Simulation summary

Task: estimate the PET-OMAD-S (machine-learned potential) result for wurtzite MgO (P63mc) (on the lattice of ZnO) (remark: without LO-TO splitting).
Answer: highest zone-center phonon 525 cm⁻¹
Experiment gives unstrained MgO (rocksalt, Fm-3m) a highest zone-centre phonon of 396 cm⁻¹ (single crystal, 300 K, infrared spectroscopic ellipsometry).

Task: estimate the vdW-DF-cx result for ordered PbSiSe1.5Te1.5 (Cm, No. 8).
Answer: calculated band gap 0.00 eV